Calculated properties

formula  space group  system  theory  remark  result  observed
Li3Fe2(P2O7)2  P1  -  hybrid DFT (HSE06)  -  net magnetic moment μ 0.0 μB per atom  -
CaBi(PO4)Cl2  P-1  -  hybrid DFT (HSE06)  -  calculated bandgap 5.5 eV  -
perovskite samarium orthochromite  -  -  DFT (r2SCAN)  -  V/N 11 A^3/atom  SmCrO3 (Pm-3m): volume 11.50 Å³/atom (diffraction)
MgBe8C3N2  P-3m1  -  DFT (r2SCAN)  -  V/N 7 A^3/atom  -
Cs3Cd2VS6  C2/c  (010) slab  r2SCAN+rVV10  -  surface energy γ 0.2 J m-2  -
Nb5Mn3  Im-3m  -  DFT (r2SCAN)  -  formation energy from the elements 0.1 eV per atom  -
Hf2O3  P42/nmc  -  DFT (r2SCAN)  -  net magnetic moment μ 0.0 μB per atom  -
VSb3S6  C2/m  -  r2SCAN+rVV10  -  D_calc 4.39 g/cm^3; energy relative to competing phases 28 meV/atom; cohesive energy of the solid 3.71 eV per atom  -
rutile chromium(IV) oxide  P42/mnm  -  r2SCAN+U  -  spin polarisation of the current along its most favourable direction 0.00 %; maximal altermagnetic spin-splitting energy 0.00 eV; average altermagnetic spin splitting 0.000 eV; energy of the lowest non-altermagnetic order relative to the lowest altermagnetic order -246.1 meV per magnetic atom  -
ordered Sn0.25Ge0.25Si0.5  Cmcm  -  DFT (r2SCAN)  -  formation energy from the elements 0.1 eV per atom  -
InRuO4  P21/c  -  DFT (r2SCAN)  -  D_calc 6.61 g/cm^3; energy relative to competing phases 5 meV/atom; cohesive energy of the solid 4.71 eV per atom  -
Y3MgSn2  Immm  -  DFT (r2SCAN)  -  formation energy from the elements -0.7 eV per atom  -
K4LiMn3H12  Im-3m  -  DFT (r2SCAN)  -  formation energy from the elements -0.2 eV per atom  -
V2TcCo3Si2  Pn-3m  -  DFT (r2SCAN)  -  D_calc 7.66 g/cm^3; energy relative to competing phases 36 meV/atom; cohesive energy of the solid 5.35 eV per atom; Fermi-level density of states 0.49 per eV per atom  -
lanthanum dialuminide (LaAl2)  I41/amd  -  DFT (r2SCAN)  -  net magnetic moment μ 0.0 μB per atom  -
FeGa3O6  P-6m2  -  PBE0  -  formation energy from the elements -1.8 eV per atom  -
Ag2ZnSiS4  I-42m  -  r2SCAN+rVV10  -  calculated bandgap 1.7 eV  Ag2ZnSiS4 (monoclinic, Pc): band gap 3.28 eV (direct)
BaCr2Te4  P-1  -  DFT (r2SCAN)  the magnetic order is undecided  net magnetic moment μ 0.9 μB per atom  -
K2BaBi3MnFe5O15  P-1  -  DFT (r2SCAN)  -  K0 71 GPa  -
TiSn2As4  P-3m1  -  r2SCAN+rVV10  -  net magnetic moment μ 0.0 μB per atom  -
Fe3Co4Al  R-3m  -  DFT (r2SCAN)  -  K0 206 GPa  -
Sm5Ni3C  P21/m  -  DFT (r2SCAN)  -  V/N 22 A^3/atom  -
AgFeSeO4  R-3  -  a learned potential, on a structure that the potential relaxed and DFT didn't  -  mean atomic volume of the structure optimised with a machine-learned potential and not with DFT 13.44 A^3/atom; formation energy from a machine-learning potential on its own relaxed structure without DFT relaxation -0.920 eV per atom; ΔE_MLIP vs. competing phases (MLIP-relaxed, not DFT-relaxed) 174 meV/atom  -
copper(I) ferrite (CuFeO2)  I213  -  r2SCAN+U  -  modulus of elasticity in shear 14 GPa; elastic modulus 35 GPa  -
CsFeO2  Pna21  -  r2SCAN+U  -  V/N 20 A^3/atom  -
FePd2Au  P4/mmm  (111) slab  DFT (r2SCAN)  -  surface energy γ 1.4 J m-2  -
SrMn2Co2Al2Ge2  P4mm  -  revTPSS  the magnetic order is undecided  largest local moment 2.30 μB; Js 0.38 T; Fermi-level spin polarization magnitude 35 %; E(lowest non-FM order) − E(FM) 1 meV per magnetic atom  -
CrMo2O6  P42/mnm  -  r2SCAN+U  -  net magnetic moment μ 0.7 μB per atom  -
Ni2NbSi  Pmn21  -  DFT (r2SCAN)  -  D_calc 7.81 g/cm^3; energy relative to competing phases 85 meV/atom; cohesive energy of the solid 5.65 eV per atom; Fermi-level density of states 0.57 per eV per atom  -
Li5Fe4Co2As6  Pmm2  -  DFT (r2SCAN)  -  D_calc 4.70 g/cm^3; energy relative to competing phases 111 meV/atom; cohesive energy of the solid 3.49 eV per atom  -
Ba3MoOSe4  P-1  -  DFT (r2SCAN)  -  energy relative to competing phases 90 meV/atom; Fermi-level density of states 0.07 per eV per atom  -
Ba2SrAl2N4  P21/c  -  DFT (r2SCAN)  -  D_calc 5.10 g/cm^3; energy relative to competing phases 2 meV/atom; cohesive energy of the solid 4.73 eV per atom  -